Computed values

Calculations on TaNb2CN2 (Immm) (+3% biaxial strain in the (001) plane) with PBEsol yield a DOS near EF (about ±0.2 eV) of 0.464 states/eV per atom, an E(ε) − E(0) of 34.05 meV/atom and an average of the two in-plane principal stresses (tension taken as positive) of 16.29 GPa. With PBE, we obtain for TaMo2N3 (C2/m, monoclinic) (under an applied pressure of 7.5 GPa) an average volume per atom of 10.2 A^3/atom. With PBEsol, we obtain for Ga3Al5N3As5 (Cm, monoclinic) ((100) biaxial strain, ε = +0.5%) an E(ε) − E(0) of 0.384 meV/atom and an average of the two in-plane principal stresses (tension taken as positive) of 0.697 GPa. Calculations on TaVMoO8 (Cm, monoclinic) (under an applied pressure of 2.5 GPa) with PBEsol yield a CBM effective mass of 1.10 m_e. Calculations on WS2 (tungsten(IV) sulfide) (P63/mmc, hexagonal) ((0001) biaxial strain, ε = +3.6%) with PBE+D3(BJ) yield a lattice parameter a of 3.267 Å, a c of 12.00 Å, a density of 7.426 g/cm3, an avg. NN distance rNN of 2.433 Å, a shortest S–neighbor distance in the first coordination shell of 2.433 Å and a d_max from S to its first coordination shell of 2.433 Å. In experiments on unstrained WS2 (tungstenite, P63/mmc), a = 3.18 Å and the density is 7.732 g/cm³ (calculated from X-ray cell). With LDA, we obtain for ReO3-type tungstia an average volume per atom of 13.6 A^3/atom. When WO3 (P21/c) is measured, the volume is 13.24 Å³/atom (diffraction). Calculations on Ru4HfZrSi4 (P4/mmm) with SCAN yield a calculated band gap of 0.00 eV. Calculations on GeSi2N4 (P21/m, monoclinic) ((100) biaxial strain, ε = +0.5%) with PBE yield a lattice parameter a of 7.776 Å, a b of 2.998 Å, a c of 7.858 Å, a density of 3.864 g/cm3, an avg. NN distance rNN of 1.760 Å and a shortest N–neighbor distance in the first coordination shell of 1.740 Å. With LDA, we obtain for ScZnGaO4 (R3m) a direction-averaged hole mass mh (harmonic mean) of 0.806 m_e. Calculations on InBSb2 (R3m, rhombohedral) (under an applied pressure of 3 GPa) with PBEsol yield an average volume per atom of 24.2 A^3/atom. Calculations on GeBiSb3Se7 (P3m1, trigonal) with r2SCAN yield a direction-averaged hole mass mh (harmonic mean) of 0.223 m_e. With LDA, we obtain for Sr2HfPbO6 (Fm-3m) (remark: doubtful) a direction-averaged hole mass mh (harmonic mean) of 1.182 m_e. With PBE, we obtain for Cs2SnClI5 (I4mm, tetragonal) (under an applied pressure of 1 GPa) a lattice parameter a of 8.176 Å, a c of 11.41 Å, a density of 4.590 g/cm3, an avg. NN distance rNN of 3.059 Å, a shortest Cs–neighbor distance in the first coordination shell of 4.053 Å and a d_max from Cs to its first coordination shell of 4.101 Å. Calculations on wurtzite aluminium arsenide (+1.5% [0001]/[11-20] shear strain) with GW (G₀W₀@PBEsol) (remark: doubtful: the k-points may have missed a band edge, or a crossing of bands) yield a calculated band gap of 2.31 eV. Experimentally, unstrained AlAs (zinc blende, F-43m) has a band gap of 2.15 eV (300 K, indirect). With PBE+D3(BJ), we obtain for SiO2 (P6222) (+0.75% biaxial strain in the (10-10) plane) an E(ε) − E(0) of 0.909 meV/atom and an average of the two in-plane principal stresses (tension taken as positive) of 1.545 GPa. Calculations on KSnO3 (P4mm) (+1.8% shear strain between [100] and [001]) with PBE yield a DOS near EF (about ±0.2 eV) of 0.985 states/eV per atom, an E(ε) − E(0) of 0.337 meV/atom and a shear stress of 0.344 GPa. Calculations on Cu6Hg3As4S12 (R3) (+1.5% uniaxial strain along [0001]) with MACE-MPA-0+D3(BJ) (machine-learned potential) yield an average volume per atom of 20.3 A^3/atom. As measured, unstrained Cu6Hg3As4S12 (R3) has a volume of 20.31 Å³/atom (diffraction). With LDA, we obtain for erniggliite (Tl2As2SnS6) ((0001) biaxial strain, ε = -2.4%) a direction-averaged hole mass mh (harmonic mean) of 0.757 m_e. With PET-OMat-S (machine-learned potential), we obtain for Hf2CrN3 (P-3m1) (+4.5% biaxial strain in the (0001) plane, other dimensions held) an E(ε) − E(0) of 71.41 meV/atom and an average of the two in-plane principal stresses (tension taken as positive) of 21.93 GPa. Calculations on HfCoNiSi2 (Cmme, orthorhombic) with PET-OMat-S (machine-learned potential) yield a Voigt–Reuss–Hill shear modulus of 80.39 GPa, an aggregate Young's modulus Y (VRH) of 209.8 GPa, a Poisson's ratio (Voigt–Reuss–Hill average) of 0.304, a vL (polycrystal) of 5.732 km s⁻¹, a polycrystalline shear wave velocity of 3.039 km s⁻¹ and a Debye temperature derived from elastic moduli of 425.3 K. Calculations on Sn3SO6 (P21/m, monoclinic) with LDA yield a formation energy from the elements of -1.49 eV per atom. Calculations on TiCuAl4 (Cmme, orthorhombic) with EAM (force field) (remark: doubtful: it relaxed to a cell whose proportions differ from the given one's by over 8%) yield a lowest q = 0 optical phonon frequency ν_opt (minus sign if imaginary) of -59.28 cm^-1. With mBJ, we obtain for HfZrN2O (Cm, monoclinic) ((010) biaxial strain, ε = +1.5%) a direction-averaged hole mass mh (harmonic mean) of 1.169 m_e. With PBE+rVV10L, we obtain for Ta2O5 (P21/m) (on the lattice of V2O5) a calculated direct band gap of 2.980 eV. In the lab, unstrained Ta2O5 (Amm2) shows a band gap of 4.0 eV (powder, diffuse reflectance). With PBEsol, we obtain for Hf3InN4 (Pm-3m, cubic) a formation energy from the elements of -1.24 eV per atom. Calculations on MgZnGe2O6 (R3) with MACE-MPA-0 (machine-learned potential) yield a C44 of 86.38 GPa, a Poisson's ratio (Voigt–Reuss–Hill average) of 0.273, a vL (polycrystal) of 7.464 km s⁻¹, a polycrystalline shear wave velocity of 4.170 km s⁻¹ and a Debye temperature derived from elastic moduli of 644.2 K. Calculations on Li3AsO4 (lithium orthoarsenate) (Pmn21, orthorhombic) (-1.2% strain applied along the [001] axis) with LDA yield a CBM effective mass of 0.60 m_e. With PBE, we obtain for ZnNb2Se6 (P42/mnm, tetragonal) a lattice parameter a of 6.214 Å, a c of 11.13 Å, a density of 5.601 g/cm3, an avg. NN distance rNN of 2.560 Å, a shortest Zn–neighbor distance in the first coordination shell of 2.571 Å and a d_max from Zn to its first coordination shell of 2.632 Å. Calculations on ordered Si0.5Ge0.5O2 (Cmmm, orthorhombic) with GW (G₀W₀@LDA) yield a calculated direct band gap of 5.002 eV. Calculations on ordered Hf0.5Zr0.5 (P-6m2, hexagonal) ((0001) biaxial strain, ε = -4.5%) with PET-OMAD-S (machine-learned potential) yield an average volume per atom of 21.0 A^3/atom. Calculations on BaPbSn2O6 (P4/mmm, tetragonal) with r2SCAN yield a formation energy from the elements of -2.04 eV per atom. Calculations on Hf3V3Al6C10 (P-3m1, trigonal) ((0001) biaxial strain, ε = -1.5%) with MACE-MPA-0 (machine-learned potential) yield an average volume per atom of 10.9 A^3/atom.